1. BP (space group P-6m2, no. 187): rev-vdW-DF2 average volume per atom 16 Å³/atom [measured: BP (F-43m): volume 11.77 Å³/atom (diffraction)]
2. Zn<sub>2</sub>Cr<sub>2</sub>Ta<sub>2</sub>O<sub>9</sub> (space group C2, no. 5): PBE+U average volume per atom 12 Å³/atom
3. ordered W<sub>0.5</sub>Mo<sub>0.5</sub>O<sub>3</sub> (space group Fm-3m, no. 225), +2% (001) biaxial strain: PBEsol+U average volume per atom 14 Å³/atom
4. TaMoN<sub>2</sub>Cl<sub>2</sub> (space group P-6m2, no. 187): PBE+D3(BJ) average volume per atom 14 Å³/atom
5. CuAu-ordered Ga<sub>0.5</sub>Al<sub>0.5</sub>As: PET-OMAD-S (machine-learned potential) average volume per atom 23 Å³/atom
6. RuPdNiSi<sub>6</sub> (space group P3m1, no. 156): RPBE average volume per atom 15 Å³/atom
7. HfLiTeSe (space group R3m, no. 160), under an applied pressure of 8 GPa: PET-MAD-S 1.6 (machine-learned potential) average volume per atom 20 Å³/atom
8. PdNiGaAl (space group P4mm, no. 99): SevenNet-l3i5 (machine-learned potential) (remark: doubtful: it relaxed to a cell whose proportions differ from the given one's by over 8%) average volume per atom 14 Å³/atom
9. InGa<sub>5</sub>Al<sub>2</sub>Te<sub>8</sub> (space group P3m1, no. 156): LDA average volume per atom 30 Å³/atom
10. LuPtBi (space group P4/nmm): PBEsol average volume per atom 25 Å³/atom
11. PbMoO3Se (space group Amm2): MACE-MPA-0 (machine-learned potential) average volume per atom 21 Å³/atom
12. W<sub>3</sub>MoSe<sub>6</sub>Te<sub>2</sub> (space group P-6m2, no. 187): optB88-vdW average volume per atom 23 Å³/atom
13. ordered W<sub>0.75</sub>Mo<sub>0.25</sub>O<sub>3</sub> (space group Amm2, no. 38): PET-MAD-S 1.6 (machine-learned potential) average volume per atom 14 Å³/atom
14. NiFe (space group C2/m): PBEsol average volume per atom 11 Å³/atom [measured: NiFe (P4/mmm): volume 11.49 Å³/atom (diffraction)]
15. HgZn<sub>3</sub>S<sub>2</sub>Se<sub>2</sub> (space group Amm2, no. 38), -1% (010) biaxial strain: PBEsol average volume per atom 22 Å³/atom
16. InAlPSb (space group Pmm2): r2SCAN average volume per atom 27 Å³/atom
17. InScN2 (space group P3m1), at 12 GPa: LDA average volume per atom 13 Å³/atom
18. Al<sub>8</sub>P<sub>2</sub>N<sub>3</sub>Sb<sub>3</sub> (space group P3m1, no. 156): PBE average volume per atom 19 Å³/atom
19. Co<sub>7</sub>Ge<sub>4</sub> (space group P-6m2, no. 187): LDA average volume per atom 12 Å³/atom
20. α-quartz SiO<sub>2</sub> (space group P3<sub>2</sub>21, no. 154): r2SCAN average volume per atom 13 Å³/atom [measured: volume 12.57 Å³/atom (diffraction)]
21. Pb<sub>2</sub>ZnF<sub>6</sub> (space group I4/mmm, no. 139), under an applied pressure of 5 GPa: rVV10 average volume per atom 13 Å³/atom
22. MnSb (space group P6<sub>3</sub>/mmc, no. 194), Pnma symmetry before optimization: PBEsol average volume per atom 19 Å³/atom [measured: volume 21.57 Å³/atom (diffraction)]
23. Sr<sub>2</sub>HfZrO<sub>6</sub> (space group I4/m, no. 87), -0.8% (001) biaxial strain: MACE-MPA-0 (machine-learned potential) average volume per atom 14 Å³/atom
24. PtCu<sub>2</sub>Al<sub>3</sub> (space group Fmm2, no. 42), under an applied pressure of 4.5 GPa: PBEsol average volume per atom 14 Å³/atom
25. ScVNbO6 (space group P-1): PBE+U average volume per atom 11 Å³/atom
26. WMoN2 (space group Pmm2), +1% biaxial strain in the (010) plane: SevenNet-0 (machine-learned potential) average volume per atom 11 Å³/atom
27. novgorodovaite (CaCH<sub>2</sub>O<sub>3</sub>Cl), +1% (001) biaxial strain: r2SCAN average volume per atom 12 Å³/atom [measured: unstrained CaCH2O3Cl (C2/m): volume 11.88 Å³/atom (diffraction)]
28. D022 TaAl3 (space group I4/mmm): r2SCAN average volume per atom 16 Å³/atom [measured: volume 15.75 Å³/atom (293 K, diffraction)]
29. rhombohedral BiAlO<sub>3</sub>: PBEsol average volume per atom 11 Å³/atom
30. WC-type TaAs, -3% (0001) biaxial strain: PBE average volume per atom 17 Å³/atom
31. NbWS<sub>2</sub>Se<sub>2</sub> (space group Pm, no. 6), +0.75% [010] uniaxial strain: GFN1-xTB (tight binding) average volume per atom 18 Å³/atom
32. YBiH<sub>2</sub>O<sub>4</sub> (space group Pm, no. 6): MACE-MPA-0 (machine-learned potential) average volume per atom 12 Å³/atom